PBEsol gives hexagonal BiY (P6_3/mmc) a resistivity ρ at 300 K of 26.3 uOhm cm. Experiment gives BiY (Fm-3m) a resistivity of 20 μΩ cm (single crystal, 300 K, four-probe). r2SCAN+rVV10, averaged at 300 K gives cinnabar (HgS) an average effective mass of holes of 1.69 m_0. r2SCAN+rVV10 predicts that ZrBr4 (P21/c) (remark: without LO-TO splitting) has a highest phonon wavenumber at q = 0 (without LO–TO splitting) of 289 cm-1. HSE06 predicts that monoclinic ClInSb2Se4 (C2/m) has a computed Eg^dir of 1.70 eV. r²SCAN gives zabuyelite (CLi2O3) a total magnetic moment per atom of 0.00 μB/atom. scattering in proportion to the density of states in r2SCAN with spin-orbit coupling gives tetragonal CaMgSn2Sr2 (P-4m2) (temperature: 600, doping: 20) a Seebeck coefficient at 600 K and an electron concentration of 10²⁰ cm⁻³ with a scattering rate proportional to the density of states of -174 μV K⁻¹ and a Seebeck coefficient α at 600 K for 10²⁰ cm⁻³ hole doping with relaxation time τ ∝ 1/DOS of 84 μV K⁻¹. r²SCAN predicts that triclinic CCdO6Re (P-1) has a formation energy of -1.53 eV per atom. r²SCAN predicts that SrPdPb (Pnma) has a formation energy of -0.68 eV per atom.